First-principles data

## Ni2FeSbO6 (space group #146)
r²SCAN+U results
remark: without LO-TO splitting
top zone-centre optical mode: 699 cm-1

## Ba2LaInSe4 (space group #10)
r²SCAN+rVV10 results
remark: without LO-TO splitting
top zone-centre optical mode: 151 cm-1

## La4MgCo (space group #216)
DFT-r2SCAN results
remark: has imaginary modes; without LO-TO splitting
top zone-centre optical mode: 255 cm-1

## AuSnF6 (space group #2)
r²SCAN+rVV10 results
remark: without LO-TO splitting
top zone-centre optical mode: 616 cm-1

## LiAuS (space group Fddd)
DFT-r2SCAN results
remark: without LO-TO splitting
top zone-centre optical mode: 354 cm-1

## Bi(BF4)3 (space group #176)
DFT-r2SCAN results
remark: without LO-TO splitting
top zone-centre optical mode: 1334 cm-1

## Ag2Cr2GeS6 (space group C2/m)
DFT-r2SCAN results
remark: without LO-TO splitting
top zone-centre optical mode: 405 cm-1

## BaCuF4 (space group #36)
DFT-r2SCAN results
remark: without LO-TO splitting
top zone-centre optical mode: 540 cm-1

## ZnVO3 (space group #63)
r²SCAN+U results
remark: without LO-TO splitting
top zone-centre optical mode: 981 cm-1

## BeGeSb2 (space group #122)
r²SCAN+rVV10 results
remark: without LO-TO splitting
top zone-centre optical mode: 505 cm-1

## fluckite CaMn(HAsO4)2·2H2O
r²SCAN+U+rVV10 results
remark: without LO-TO splitting
top zone-centre optical mode: 3650 cm-1

## KCu2NbSe4 (space group #40)
r²SCAN+rVV10 results
remark: without LO-TO splitting
top zone-centre optical mode: 333 cm-1

## NdHo3S6 (space group #11)
DFT-r2SCAN results
remark: without LO-TO splitting
top zone-centre optical mode: 347 cm-1

## Li6MoN4 (space group #137)
DFT-r2SCAN results
remark: without LO-TO splitting
top zone-centre optical mode: 885 cm-1

## OsPS (space group #14)
DFT-r2SCAN results
remark: without LO-TO splitting
top zone-centre optical mode: 513 cm-1

## BiB3O6 (space group Pca21)
DFT-r2SCAN results
remark: without LO-TO splitting
top zone-centre optical mode: 1328 cm-1
observed: BiB3O6 (C2): highest zone-centre phonon 1484 cm⁻¹ (single crystal, 300 K, polarized infrared reflectivity)